{"compound": "NiNb5", "space_group": "P4/mmm", "method": "r²SCAN", "volume [Å³/atom]": 16.8, "experiment": "NiNb5 (Fd-3m): volume = 16.44 Å³/atom (diffraction)"}
{"compound": "PdNbTa", "space_group": "P4/nmm", "system": "(001)-plane biaxial strain: -3%", "method": "r²SCAN", "volume [Å³/atom]": 16.5}
{"compound": "Sn3GeO8", "space_group": "Pmmm", "system": "-0.5% biaxial strain in the (010) plane", "method": "GGA-PBEsol", "volume [Å³/atom]": 11.5}
{"compound": "cubic antiperovskite Ca3GeO", "space_group": "Pm-3m", "method": "r²SCAN-L", "volume [Å³/atom]": 20.7, "experiment": "volume = 21.14 Å³/atom (diffraction)"}
{"compound": "CoV5Si2", "space_group": "P-4m2", "method": "GGA-PBEsol", "volume [Å³/atom]": 12.1}
{"compound": "Nb2P3", "space_group": "C2/m", "method": "PET-OMat-S (machine-learned potential)", "volume [Å³/atom]": 18.0}
{"compound": "ZnY2SiN4", "space_group": "I-42m", "method": "MS0", "volume [Å³/atom]": 14.1}
{"compound": "ordered Zr0.75Ti0.25Se", "space_group": "Fdd2", "system": "(100)-plane biaxial strain: -1.6%", "method": "PET-OMAD-S (machine-learned potential)", "volume [Å³/atom]": 18.4}
{"compound": "PtCo4V2GeSi4", "space_group": "I4mm", "system": "external pressure of 2.5 GPa", "method": "GGA-PBEsol", "volume [Å³/atom]": 11.4}
{"compound": "OsSrF6", "space_group": "R-3", "method": "SevenNet-l3i5 (machine-learned potential)", "volume [Å³/atom]": 13.4}
{"compound": "Al5Ru6P", "space_group": "Immm", "method": "GGA-PBEsol", "volume [Å³/atom]": 12.9}
{"compound": "HgZn5SSe5", "space_group": "R3", "method": "PET-MAD-S 1.6 (machine-learned potential)", "volume [Å³/atom]": 23.2}
{"compound": "ordered Cd0.2Zn0.8Se", "space_group": "I4/mmm", "method": "GGA-PBEsol", "volume [Å³/atom]": 19.3}
{"compound": "PI5", "space_group": "P4/nmm", "system": "external pressure of 4 GPa", "method": "r²SCAN+D3(BJ)", "volume [Å³/atom]": 33.5}
{"compound": "PdNi2InSb", "space_group": "P3m1", "system": "+2% biaxial strain in the (0001) plane", "method": "HISS+SOC", "volume [Å³/atom]": 16.5}
{"compound": "Tl3ZnAsSe4", "space_group": "P1", "system": "(001)-plane biaxial strain: +0.5%", "method": "CHGNet 0.3.0 (machine-learned potential)", "remark": "doubtful: it relaxed to a cell whose proportions differ from the given one's by over 8%", "volume [Å³/atom]": 30.1}
{"compound": "C6H11NO2", "space_group": "Pna2_1", "system": "external pressure of 2 GPa", "method": "MACE-MPA-0+D3(BJ) (machine-learned potential)", "volume [Å³/atom]": 7.9}
{"compound": "ordered In0.5Sc0.5N", "space_group": "P-6m2", "method": "HSE", "volume [Å³/atom]": 14.0}
{"compound": "Sn2GeZnSe4", "space_group": "Pm", "method": "rVV10", "volume [Å³/atom]": 27.4}
{"compound": "ZrCa2O4", "space_group": "I4/mmm", "method": "MS1", "volume [Å³/atom]": 14.6}
{"compound": "Mg3HgZn4Se8", "space_group": "P3m1", "method": "r²SCAN", "volume [Å³/atom]": 24.9}
{"compound": "Ti6Y2N", "space_group": "P-3m1", "system": "at 3 GPa", "method": "CHGNet 0.3.0 (machine-learned potential)", "volume [Å³/atom]": 17.6}
{"compound": "ordered InAs0.2Sb0.8", "space_group": "R3m", "method": "revTPSS", "volume [Å³/atom]": 33.8}
{"compound": "IrFeCaGe2", "space_group": "C2", "method": "GGA-PBEsol", "remark": "doubtful: it relaxed to a cell whose proportions differ from the given one's by over 8%", "volume [Å³/atom]": 16.8}